Simulation summary

HSE06@PBE predicts that SnPtS4 (P2/m) has a calculated energy gap of 1.3 eV.

LDA gives AlB7Sb8 (P-6m2) a calculated energy gap of 0.0 eV.

HSE06@PBE predicts that Sn2S3Se (Cm) has a calculated energy gap of 1.4 eV.

HSE06@PBE gives MgZnW2O8 (P2) a calculated energy gap of 5.0 eV.

r2SCAN gives magnesium cadmium zinc oxide (Mg2CdZnO4) (P4mm) a calculated energy gap of 1.2 eV.

GW (G0W0 from PBE) predicts that Al3P2As (I-4m2) has a calculated energy gap of 2.2 eV.

PBE predicts that hafnium tungsten nitride (HfW2N3) (P-3m1) (on the lattice of HfNb2N3) has a calculated energy gap of 0.0 eV.

r2SCAN gives a 2D sheet of SnGe5Te3Se3 a calculated energy gap of 1.3 eV.

rev-vdW-DF2 predicts that cesium scandium chloride (CsScCl4) (P42/nmc) (+2% biaxial strain in the (001) plane, other dimensions held) has a calculated energy gap of 4.6 eV.

Experiment gives unstrained Li3Bi (Fm-3m) a band gap of 0.7 eV (thermal gap). HSE06@PBE predicts that Li3Bi (P63/mmc) (+1.6% uniaxial strain along [11-20]) has a calculated energy gap of 0.8 eV.

PBEsol predicts that Ti2NbWCo8 (Pmm2) (+2% biaxial strain in the (010) plane, other dimensions held) has a calculated energy gap of 0.0 eV.

LDA (VWN) gives titanium molybdenum niobium sulfide (TiMo2NbS8) (P3m1) (-3% uniaxial strain along [1-100]) a calculated energy gap of 0.0 eV.

As measured, NiWO4 (P2/c) has an optical gap of 3.0 eV (from a Tauc plot that assumes an indirect gap, at room temperature, by optical absorption, on a platelet of compacted powder). vdW-DF predicts that wolframite nickel tungstate (spins ferromagnetic) has a calculated energy gap of 0.7 eV.

PBE predicts that CrFeBAs (Pmn21) has a calculated energy gap of 0.0 eV.

revPBE predicts that GaAl (P-3m1) (+3.6% biaxial strain in the (0001) plane) has a calculated energy gap of 0.0 eV.

PBEsol gives potassium scandium titanium oxide (KScTi2O6) (I-42m) a calculated energy gap of 2.1 eV.

WC predicts that chromium iron arsenide (CrFeAs2) (P-3m1) has a calculated energy gap of 0.0 eV.

PBEsol gives strontium barium lead sulfide (SrBaPb2S6) (I-42m) (at 2 GPa) a calculated energy gap of 0.0 eV.

r2SCAN gives strontium iron tungstate (Sr2FeWO6) (Fm-3m) a calculated energy gap of 0.0 eV.

r2SCAN predicts that Sr2SO (P4/mmm) (on the lattice of Ba2SO) has a calculated energy gap of 2.6 eV.

r2SCAN predicts that PdNiSi2 (Pmn21) (-3.6% biaxial strain in the (010) plane) has a calculated energy gap of 0.0 eV.

PBE predicts that Sb2Al3As5 (R3m) has a calculated energy gap of 0.0 eV.

PBE predicts that Ni2AuAlSb2 (R3m) (-3.6% biaxial strain in the (0001) plane, other dimensions held) has a calculated energy gap of 0.0 eV.

HSE06 predicts that Pb8S7Se (P2/m) (-1.5% biaxial strain in the (001) plane) has a calculated energy gap of 0.6 eV.

PBEsol predicts that tantalum vanadium selenide (Ta3VSe10) (Amm2) has a calculated energy gap of 0.2 eV.

PBEsol gives Hf2SiC3 (Cm) (on the lattice of Ge2SiC3) a calculated energy gap of 0.0 eV.

HSE06 gives Sn3Ge3As8 (R3) (remark: doubtful: the step to a band edge, which was taken from another method's bands, may not hold here) a calculated energy gap of 0.3 eV.

HSE06@PBE predicts that Sb2TeSe (P3m1) (remark: doubtful: the step to a band edge, which was taken from another method's bands, may not hold here) has a calculated energy gap of 0.2 eV.

HSE03 gives tungsten triselenide (WSe3) (P4/ncc) a calculated energy gap of 0.6 eV.

r2SCAN gives Sn3SiO8 (R-3) a calculated energy gap of 2.0 eV.

In the lab, unstrained AlN (zincblende, F-43m) shows a band gap of 5.34 eV. HSE06 predicts that 3C-aluminum nitride (+1.6% biaxial strain in the (001) plane) has a calculated energy gap of 4.3 eV.

In the lab, Ga2O3 (R-3c) shows a band gap of 5.1 eV (α, corundum). vdW-DF-cx gives corundum-type gallium oxide a calculated energy gap of 2.7 eV.